DFT results

1. BiTeI (space group P3m1, trigonal): Boltzmann equation in r2SCAN+D4 wave-like tunneling fraction of the lattice thermal conductivity at 300 K from the Boltzmann transport equation with r2SCAN 0.95 %, average κ_L at 300 K (BTE, r2SCAN) 2.27 W/m-K, r2SCAN+vdW average phonon linewidth-to-frequency ratio at 300 K 1.7 %, 300 K lattice thermal conductivity (LTC) in the lowest-κ direction from r2SCAN Boltzmann transport calculations 0.64 W/m-K, maximum-to-minimum directional phonon thermal conductivity ratio at 300 K from vdW-corrected r²SCAN 4.82; vs expt.: thermal conductivity = 1 W/(m K) (polycrystal, 300 K, less the electrons' part, laser flash with Dulong-Petit heat capacity)
2. Y₃AlS₆ (space group Cmc2₁, orthorhombic): Boltzmann equation in r2SCAN+rVV10 wave-like tunneling fraction of the lattice thermal conductivity at 300 K from the Boltzmann transport equation with r2SCAN 6.27 %, anisotropy factor κ_lat(max)/κ_lat(min) at T = 300 K from the BTE with the r2SCAN meta-GGA 1.46, 300 K lattice thermal conductivity (LTC) in the lowest-κ direction from r2SCAN Boltzmann transport calculations 2.97 W/m-K, mean relative phonon linewidth at 300 K (BTE, r2SCAN) 1.38 %, average κ_L at 300 K (BTE, r2SCAN) 3.80 W/m-K
3. NaLiSe (space group Pnma, orthorhombic): Boltzmann equation in r2SCAN+rVV10 wave-like tunneling fraction of the lattice thermal conductivity at 300 K from the Boltzmann transport equation with r2SCAN 4.62 %, anisotropy factor κ_lat(max)/κ_lat(min) at T = 300 K from the BTE with the r2SCAN meta-GGA 1.22, 300 K lattice thermal conductivity (LTC) in the lowest-κ direction from r2SCAN Boltzmann transport calculations 3.30 W/m-K, mean relative phonon linewidth at 300 K (BTE, r2SCAN) 2.11 %, average lattice thermal conductivity at 300 K (r2SCAN+rVV10) 3.6 W/m-K
4. BeSiP2 (space group I-42d): Boltzmann equation in r2SCAN wave-like tunneling fraction of the lattice thermal conductivity at 300 K from the Boltzmann transport equation with r2SCAN 0.39 %, anisotropy factor κ_lat(max)/κ_lat(min) at T = 300 K from the BTE with the r2SCAN meta-GGA 1.06, 300 K lattice thermal conductivity (LTC) in the lowest-κ direction from r2SCAN Boltzmann transport calculations 124.01 W/m-K, mean relative phonon linewidth at 300 K (r2SCAN) 0.2 %, average κ_L at 300 K (BTE, r2SCAN) 126.51 W/m-K
5. Ti₂SnO₆ (space group P-31m, trigonal): Boltzmann equation in r2SCAN wave-like tunneling fraction of the lattice thermal conductivity at 300 K from the Boltzmann transport equation with r2SCAN 7.95 %, maximum-to-minimum directional phonon thermal conductivity ratio at 300 K from the r²SCAN functional 1.03, κ_lat along the lowest-conductivity axis (T = 300 K, r²SCAN) 7.73 W/m-K, mean relative phonon linewidth at 300 K (r2SCAN) 5.7 %, average κ_L at 300 K (BTE, r2SCAN) 7.90 W/m-K
6. Sr₅Bi₂Te₂S₆ (space group P-3m1, trigonal): Boltzmann equation in r2SCAN+rVV10 wave-like tunneling fraction of the lattice thermal conductivity at 300 K from the Boltzmann transport equation with r2SCAN 6.22 %, anisotropy factor κ_lat(max)/κ_lat(min) at T = 300 K from the BTE with the r2SCAN meta-GGA 4.24, 300 K lattice thermal conductivity (LTC) in the lowest-κ direction from r2SCAN Boltzmann transport calculations 0.81 W/m-K, mean relative phonon linewidth at 300 K (BTE, r2SCAN) 1.48 %, average κ_L at 300 K (BTE, r2SCAN) 2.57 W/m-K
7. AsO2 (space group Pnma): Boltzmann equation in r2SCAN+rVV10 wave-like tunneling fraction of the lattice thermal conductivity at 300 K from the Boltzmann transport equation with r2SCAN 10.70 %, anisotropy factor κ_lat(max)/κ_lat(min) at T = 300 K from the BTE with the r2SCAN meta-GGA 2.20, lowest directional κ_L at 300 K (r2SCAN+vdW) 1.88 W/m-K, r2SCAN+vdW average phonon linewidth-to-frequency ratio at 300 K 2.5 %, average κ_L at 300 K (BTE, r2SCAN) 2.68 W/m-K
8. calcite-type GaBO3 (space group R-3c): Boltzmann equation in r2SCAN wave-like tunneling fraction of the lattice thermal conductivity at 300 K from the Boltzmann transport equation with r2SCAN 2.10 %, anisotropy factor κ_lat(max)/κ_lat(min) at T = 300 K from the BTE with the r2SCAN meta-GGA 1.04, 300 K lattice thermal conductivity (LTC) in the lowest-κ direction from r2SCAN Boltzmann transport calculations 16.91 W/m-K, mean relative phonon linewidth at 300 K (BTE, r2SCAN) 1.09 %, average κ_L at 300 K (BTE, r2SCAN) 17.11 W/m-K
9. SrBPO₅ (space group P3₁21, trigonal): Boltzmann equation in r2SCAN wave-like tunneling fraction of the lattice thermal conductivity at 300 K from the Boltzmann transport equation with r2SCAN 30.83 %, anisotropy factor κ_lat(max)/κ_lat(min) at T = 300 K from the BTE with the r2SCAN meta-GGA 3.37, 300 K lattice thermal conductivity (LTC) in the lowest-κ direction from r2SCAN Boltzmann transport calculations 0.98 W/m-K, mean relative phonon linewidth at 300 K (BTE, r2SCAN) 4.35 %, average lattice thermal conductivity at 300 K (r2SCAN) 1.76 W/m-K
10. InSiAs (space group Imm2, orthorhombic): Boltzmann equation in r2SCAN+rVV10 wave-like tunneling fraction of the lattice thermal conductivity at 300 K from the Boltzmann transport equation with r2SCAN 0.23 %, anisotropy factor κ_lat(max)/κ_lat(min) at T = 300 K from the BTE with the r2SCAN meta-GGA 1.55, 300 K lattice thermal conductivity (LTC) in the lowest-κ direction from r2SCAN Boltzmann transport calculations 14.40 W/m-K, mean relative phonon linewidth at 300 K (BTE, r2SCAN) 0.56 %, average lattice thermal conductivity at 300 K (r2SCAN+rVV10) 17.9 W/m-K
11. Cd2SeS (space group P3m1): Boltzmann equation in r2SCAN wave-like tunneling fraction of the lattice thermal conductivity at 300 K from the Boltzmann transport equation with r2SCAN 0.70 %, anisotropy factor κ_lat(max)/κ_lat(min) at T = 300 K from the BTE with the r2SCAN meta-GGA 1.01, 300 K lattice thermal conductivity (LTC) in the lowest-κ direction from r2SCAN Boltzmann transport calculations 8.12 W/m-K, mean relative phonon linewidth at 300 K (BTE, r2SCAN) 2.00 %, average κ_L at 300 K (BTE, r2SCAN) 8.19 W/m-K
12. Bi₂TeS₂ (space group R-3m, rhombohedral): Boltzmann equation in r2SCAN+rVV10 wave-like tunneling fraction of the lattice thermal conductivity at 300 K from the Boltzmann transport equation with r2SCAN 8.46 %, anisotropy factor κ_lat(max)/κ_lat(min) at T = 300 K from the BTE with the r2SCAN meta-GGA 3.26, 300 K lattice thermal conductivity (LTC) in the lowest-κ direction from r2SCAN Boltzmann transport calculations 0.73 W/m-K, mean relative phonon linewidth at 300 K (BTE, r2SCAN) 4.53 %, average κ_L at 300 K (BTE, r2SCAN) 1.83 W/m-K
13. Zr₃SnO₈ (space group P-43m, cubic): Boltzmann equation in r2SCAN wave-like tunneling fraction of the lattice thermal conductivity at 300 K from the Boltzmann transport equation with r2SCAN 16.39 %, anisotropy factor κ_lat(max)/κ_lat(min) at T = 300 K from the BTE with the r2SCAN meta-GGA 1.00, 300 K lattice thermal conductivity (LTC) in the lowest-κ direction from r2SCAN Boltzmann transport calculations 4.09 W/m-K, mean relative phonon linewidth at 300 K (BTE, r2SCAN) 3.53 %, average κ_L at 300 K (BTE, r2SCAN) 4.09 W/m-K, average lattice thermal conductivity at 300 K for a grain size of 20 nm (r2SCAN) 2.99 W/m-K
14. Al2BiP (space group I-42d): Boltzmann equation in r2SCAN+rVV10 wave-like tunneling fraction of the lattice thermal conductivity at 300 K from the Boltzmann transport equation with r2SCAN 0.43 %, anisotropy factor κ_lat(max)/κ_lat(min) at T = 300 K from the BTE with the r2SCAN meta-GGA 1.18, 300 K lattice thermal conductivity (LTC) in the lowest-κ direction from r2SCAN Boltzmann transport calculations 20.39 W/m-K, mean relative phonon linewidth at 300 K (BTE, r2SCAN) 0.55 %, average lattice thermal conductivity at 300 K (r2SCAN+rVV10) 22.9 W/m-K
15. ZnWN₂ (space group P6₃/mmc, hexagonal): Boltzmann equation in r2SCAN wave-like tunneling fraction of the lattice thermal conductivity at 300 K from the Boltzmann transport equation with r2SCAN 1.02 %, anisotropy factor κ_lat(max)/κ_lat(min) at T = 300 K from the BTE with the r2SCAN meta-GGA 3.17, 300 K lattice thermal conductivity (LTC) in the lowest-κ direction from r2SCAN Boltzmann transport calculations 7.06 W/m-K, mean relative phonon linewidth at 300 K (BTE, r2SCAN) 1.25 %, average κ_L at 300 K (BTE, r2SCAN) 17.26 W/m-K, average lattice thermal conductivity at 300 K for a grain size of 50 nm (r2SCAN) 11.5 W/m-K
16. vysotskite (PdS): Boltzmann equation in r2SCAN wave-like tunneling fraction of the lattice thermal conductivity at 300 K from the Boltzmann transport equation with r2SCAN 0.71 %, anisotropy factor κ_lat(max)/κ_lat(min) at T = 300 K from the BTE with the r2SCAN meta-GGA 1.30, 300 K lattice thermal conductivity (LTC) in the lowest-κ direction from r2SCAN Boltzmann transport calculations 18.15 W/m-K, mean relative phonon linewidth at 300 K (BTE, r2SCAN) 0.34 %, average lattice thermal conductivity at 300 K (r2SCAN) 21.8 W/m-K
17. AgAlSnSe₄ (space group I-4, tetragonal): Boltzmann equation in r2SCAN+rVV10 wave-like tunneling fraction of the lattice thermal conductivity at 300 K from the Boltzmann transport equation with r2SCAN 3.16 %, anisotropy factor κ_lat(max)/κ_lat(min) at T = 300 K from the BTE with the r2SCAN meta-GGA 1.07, 300 K lattice thermal conductivity (LTC) in the lowest-κ direction from r2SCAN Boltzmann transport calculations 1.97 W/m-K, mean relative phonon linewidth at 300 K (BTE, r2SCAN) 2.17 %, average κ_L at 300 K (BTE, r2SCAN) 2.01 W/m-K, r²SCAN+rVV10 κ_l,avg at T = 300 K and grain size d = 20 nm 0.733 W/m-K
18. La₂SnSe (space group I4₁/amd, tetragonal): Boltzmann equation in r2SCAN wave-like tunneling fraction of the lattice thermal conductivity at 300 K from the Boltzmann transport equation with r2SCAN 2.03 %, mean relative phonon linewidth at 300 K (r2SCAN) 0.7 %
19. Cd₃ZnSe₄ (space group P-43m, cubic): Boltzmann equation in r2SCAN+rVV10 wave-like tunneling fraction of the lattice thermal conductivity at 300 K from the Boltzmann transport equation with r2SCAN 2.62 %, anisotropy factor κ_lat(max)/κ_lat(min) at T = 300 K from the BTE with the r2SCAN meta-GGA 1.00, 300 K lattice thermal conductivity (LTC) in the lowest-κ direction from r2SCAN Boltzmann transport calculations 4.99 W/m-K, r2SCAN+vdW average phonon linewidth-to-frequency ratio at 300 K 2.5 %, average κ_L at 300 K (BTE, r2SCAN) 4.99 W/m-K
20. CdBeSe2 (space group I-42d): Boltzmann equation in r2SCAN wave-like tunneling fraction of the lattice thermal conductivity at 300 K from the Boltzmann transport equation with r2SCAN 2.00 %, anisotropy factor κ_lat(max)/κ_lat(min) at T = 300 K from the BTE with the r2SCAN meta-GGA 1.22, 300 K lattice thermal conductivity (LTC) in the lowest-κ direction from r2SCAN Boltzmann transport calculations 6.29 W/m-K, mean relative phonon linewidth at 300 K (BTE, r2SCAN) 0.90 %, average lattice thermal conductivity at 300 K (r2SCAN) 7.2 W/m-K
21. MgCdGe2P4 (space group I-4): Boltzmann equation in r2SCAN+rVV10 wave-like tunneling fraction of the lattice thermal conductivity at 300 K from the Boltzmann transport equation with r2SCAN 0.53 %, maximum-to-minimum directional phonon thermal conductivity ratio at 300 K from vdW-corrected r²SCAN 1.08, lowest directional κ_L at 300 K (r2SCAN+vdW) 12.83 W/m-K, r2SCAN+vdW average phonon linewidth-to-frequency ratio at 300 K 0.7 %, average κ_L at 300 K (BTE, r2SCAN) 13.55 W/m-K
22. K₂CuP (space group Cmcm, orthorhombic): Boltzmann equation in r2SCAN wave-like tunneling fraction of the lattice thermal conductivity at 300 K from the Boltzmann transport equation with r2SCAN 10.19 %, anisotropy factor κ_lat(max)/κ_lat(min) at T = 300 K from the BTE with the r2SCAN meta-GGA 1.31, 300 K lattice thermal conductivity (LTC) in the lowest-κ direction from r2SCAN Boltzmann transport calculations 1.52 W/m-K, mean relative phonon linewidth at 300 K (BTE, r2SCAN) 3.17 %, average lattice thermal conductivity at 300 K (r2SCAN) 1.75 W/m-K
23. niningerite (MgS): Boltzmann equation in r2SCAN wave-like tunneling fraction of the lattice thermal conductivity at 300 K from the Boltzmann transport equation with r2SCAN 1.19 %, anisotropy factor κ_lat(max)/κ_lat(min) at T = 300 K from the BTE with the r2SCAN meta-GGA 1.00, 300 K lattice thermal conductivity (LTC) in the lowest-κ direction from r2SCAN Boltzmann transport calculations 17.02 W/m-K, mean relative phonon linewidth at 300 K (BTE, r2SCAN) 1.33 %, average κ_L at 300 K (BTE, r2SCAN) 17.02 W/m-K
24. Rb2TeSe4 (space group C2/m): Boltzmann equation in r2SCAN+rVV10 wave-like tunneling fraction of the lattice thermal conductivity at 300 K from the Boltzmann transport equation with r2SCAN 12.00 %, anisotropy factor κ_lat(max)/κ_lat(min) at T = 300 K from the BTE with the r2SCAN meta-GGA 2.04, 300 K lattice thermal conductivity (LTC) in the lowest-κ direction from r2SCAN Boltzmann transport calculations 0.69 W/m-K, mean relative phonon linewidth at 300 K (BTE, r2SCAN) 3.50 %, average lattice thermal conductivity at 300 K (r2SCAN+rVV10) 1 W/m-K
25. InGa2As3 (space group Cc): Boltzmann equation in r2SCAN+rVV10 wave-like tunneling fraction of the lattice thermal conductivity at 300 K from the Boltzmann transport equation with r2SCAN 0.91 %, anisotropy factor κ_lat(max)/κ_lat(min) at T = 300 K from the BTE with the r2SCAN meta-GGA 1.12, 300 K lattice thermal conductivity (LTC) in the lowest-κ direction from r2SCAN Boltzmann transport calculations 16.05 W/m-K, mean relative phonon linewidth at 300 K (BTE, r2SCAN) 0.71 %, average lattice thermal conductivity at 300 K (r2SCAN+rVV10) 16.9 W/m-K
26. SrHfP₂ (space group R-3m, rhombohedral): Boltzmann equation in r2SCAN wave-like tunneling fraction of the lattice thermal conductivity at 300 K from the Boltzmann transport equation with r2SCAN 0.91 %, mean relative phonon linewidth at 300 K (BTE, r2SCAN) 0.98 %
27. MgHg2ZnSe4 (space group I-4): Boltzmann equation in r2SCAN+rVV10 wave-like tunneling fraction of the lattice thermal conductivity at 300 K from the Boltzmann transport equation with r2SCAN 18.00 %, anisotropy factor κ_lat(max)/κ_lat(min) at T = 300 K from the BTE with the r2SCAN meta-GGA 1.15, 300 K lattice thermal conductivity (LTC) in the lowest-κ direction from r2SCAN Boltzmann transport calculations 0.58 W/m-K, mean relative phonon linewidth at 300 K (BTE, r2SCAN) 5.70 %, average lattice thermal conductivity at 300 K (r2SCAN+rVV10) 0.60 W/m-K
28. MgZn₂N₂ (space group P-3m1, trigonal): Boltzmann equation in r2SCAN wave-like tunneling fraction of the lattice thermal conductivity at 300 K from the Boltzmann transport equation with r2SCAN 13.98 %, maximum-to-minimum directional phonon thermal conductivity ratio at 300 K from the r²SCAN functional 1.05, κ_lat along the lowest-conductivity axis (T = 300 K, r²SCAN) 3.60 W/m-K, mean relative phonon linewidth at 300 K (r2SCAN) 7.9 %, average κ_L at 300 K (BTE, r2SCAN) 3.66 W/m-K
29. InAsS₄ (space group P2/m, monoclinic): Boltzmann equation in r2SCAN+rVV10 wave-like tunneling fraction of the lattice thermal conductivity at 300 K from the Boltzmann transport equation with r2SCAN 3.29 %, r2SCAN+vdW average phonon linewidth-to-frequency ratio at 300 K 4.1 %
30. K2Cd3GeP4 (space group Cm): Boltzmann equation in r2SCAN wave-like tunneling fraction of the lattice thermal conductivity at 300 K from the Boltzmann transport equation with r2SCAN 14.60 %, mean relative phonon linewidth at 300 K (BTE, r2SCAN) 4.45 %
31. Ba₃In₂P₄ (space group C2/c, monoclinic): Boltzmann equation in r2SCAN+rVV10 wave-like tunneling fraction of the lattice thermal conductivity at 300 K from the Boltzmann transport equation with r2SCAN 8.09 %, anisotropy factor κ_lat(max)/κ_lat(min) at T = 300 K from the BTE with the r2SCAN meta-GGA 1.22, 300 K lattice thermal conductivity (LTC) in the lowest-κ direction from r2SCAN Boltzmann transport calculations 1.41 W/m-K, mean relative phonon linewidth at 300 K (BTE, r2SCAN) 1.91 %, average κ_L at 300 K (BTE, r2SCAN) 1.59 W/m-K
32. AlGeTe₃ (space group P-31m, trigonal): Boltzmann equation in r2SCAN+rVV10 wave-like tunneling fraction of the lattice thermal conductivity at 300 K from the Boltzmann transport equation with r2SCAN 3.84 %, mean relative phonon linewidth at 300 K (r2SCAN) 2.4 %